Computed values

According to PBE, B2 AgGd has a formation energy of -0.3 eV/atom.

According to r²SCAN+U+rVV10, Cs2KCrF5 in I4/mmm has a formation energy of -2.9 eV/atom.

At the r²SCAN+rVV10 level, Au2HgS2 in I-42d, No. 122 shows a formation energy of -0.1 eV/atom.

According to r2SCAN, Bi2NdLi3 in P-3m1, No. 164 has a formation energy of -0.8 eV/atom.

According to PBE, MgCu2-type Pd2Ba has a formation energy of -0.6 eV/atom.

According to HSE06, WLi2O4 in P2/c, No. 13 has a formation energy of -2.2 eV/atom. In the lab, WLi2O4 (R-3) shows a formation enthalpy of -1603 kJ/mol.

According to PBE, HfRb2Br6 in Fm-3m, No. 225 has a formation energy of -1.6 eV/atom.

At the r²SCAN+rVV10 level, TlNaI2 in I4/mcm, No. 140 shows a formation energy of -1.1 eV/atom.

According to r2SCAN, Zr3O4S2 in P-3m1, No. 164 has a formation energy of -3.0 eV/atom.

According to vdW-DF3-opt2, InSe in C2/m, No. 12 has a formation energy of -0.4 eV/atom. In the lab, InSe (R3m) shows a formation enthalpy of -118 kJ/mol (at 298 K).

At the r2SCAN level, CuNaF3 in Ibam, No. 72 shows a formation energy of -2.3 eV/atom.

According to PBE, PrPt5 in P6/mmm has a formation energy of -0.7 eV/atom.

According to r2SCAN, LuRh3Tl2 in P-3m1 has a formation energy of -0.4 eV/atom.

According to r2SCAN, Sn2Cu2Sr in P4/nmm, No. 129 has a formation energy of -0.4 eV/atom.

At the r2SCAN level, NbSiSe in P4/nmm shows a formation energy of -0.8 eV/atom.

At the r2SCAN level, Ru4ReB5 in Amm2, No. 38 shows a formation energy of -0.3 eV/atom.